First-principles data

With DFT (r2SCAN), we obtain for Ag5In (P-62m, #189) (remark: without LO-TO splitting) a highest optical phonon frequency at Γ of 159 cm^-1.
Measurements on unstrained Sc2Se3 (Fddd) find a band gap of 2.13 eV. Calculations on Sc2Se3 (Immm) (+1% uniaxial strain along [010], other dimensions held) with SCAN+rVV10 yield a calculated direct band gap of 1.575 eV.
In experiments on N2 (Pa-3), the highest zone-centre phonon is 2328 cm⁻¹ (Raman). With r2SCAN+D3(BJ), we obtain for elemental nitrogen (P42/mnm, #136) (remark: without LO-TO splitting) a highest optical phonon frequency at Γ of 2414 cm^-1.
Calculations on Y3InO (Pm-3m, #221) (on the lattice of Y3AlO) with DFT-PBEsol yield an intrinsic resistivity at 300 K of 21 μΩ cm.
Calculations on CuSn2 (Fm-3m, #225) (on the lattice of PdSn2) with DFT-PBEsol yield a direction-averaged Drude plasma frequency of 8.779 eV and a (ρλ)_avg over directions of 8.267 10⁻¹⁶ Ω m².
With DFT-PBEsol, we obtain for lead niobate (C2/m, #12) a m_e* of 0.94 m₀.
With hybrid DFT (HSE06), we obtain for InNbO4 (Pnc2) (+2.4% biaxial strain in the (001) plane) a calculated band gap E_g of 4.6 eV.
Calculations on CaNiF6 (R-3, #148) (+3% uniaxial strain along [1-100]) with DFT-PBEsol yield a lowest ω_opt(Γ) (< 0 if imaginary) of 101.7 cm^-1, a ⟨ε_∞⟩ of 2.907 and a direction-averaged n(0) of 1.705.
Calculations on Ti3C2 (C2/m, #12) with hybrid DFT (HSE06) yield a calculated band gap E_g of 0.0 eV.
Calculations on Au3CuAg2 (C2/m, #12) with hybrid DFT (HSE06) yield a calculated band gap E_g of 0.0 eV.
With PET-MAD-S 1.6 (machine-learned potential), we obtain for HfSn2GeO8 (Pmmm, #47) a lowest ω_opt(Γ) (< 0 if imaginary) of 75.66 cm^-1, an average lattice thermal conductivity at 300 K of 18.25 W/(m·K) and an average lattice thermal conductivity of the isotopically pure crystal at 300 K of 18.60 W/(m·K).
Calculations on ordered SnS1.75Se0.25 (R3m, #160) (at 4.5 GPa) with DFT (r2SCAN) yield a relative volume variation of -8.185 %.
With TASK, we obtain for Zn2Pb2SnS5 (R3m) (remark: doubtful) a m_e* of 0.24 m₀.
Calculations on Ti3Cu4 (I4/mmm, #139) (+1% uniaxial strain along [001]) with EAM (force field) (remark: doubtful: it relaxed to a cell whose proportions differ from the given one's by over 8%) yield a lowest ω_opt(Γ) (< 0 if imaginary) of 97.51 cm^-1.
With DFT-PBEsol, we obtain for HgAt (F-43m, #216) (on the lattice of AgAt) a DOS near E_F (about ±0.2 eV) of 0.574 states/eV per atom and a mean Fermi speed of 5.109 10⁵ m/s.
Calculations on MgAu6In (P-6m2, #187) with DFT (r2SCAN) (remark: doubtful) yield a DOS near E_F (about ±0.2 eV) of 0.287 states/eV per atom.
With optB88-vdW, we obtain for ordered Mg0.375Zn0.625S0.875Se0.125 (P3m1, #156) an atomic volume of 21 A^3/atom.
Calculations on ZnTeO4 (P2/c, #13) (at 4 GPa) with RS-DDH yield a calculated band gap E_g of 3.5 eV.
Calculations on ordered Ba0.5Sr0.5ZnO2 (Pmn21, #31) with DFT-PBEsol yield a low-frequency dielectric constant of 17.
Calculations on Gd2B (R-3m, #166) with PBEsol+U yield an atomic volume of 25 A^3/atom.
With r2SCAN+SOC, we obtain for In4P3Sb (Amm2) an atomic volume of 28 A^3/atom.
With WC, we obtain for Zn2Si2PAs3 (C2) an atomic volume of 21 A^3/atom.
With SOGGA, we obtain for SnSiC (P-3m1, #164) (-1.5% uniaxial strain along [1-100]) a calculated band gap E_g of 0.0 eV.
With DFT-PBEsol, we obtain for HfRu2Ti (P4/mmm) (on the lattice of HfRu2In) an intrinsic resistivity at 300 K of 8 μΩ cm.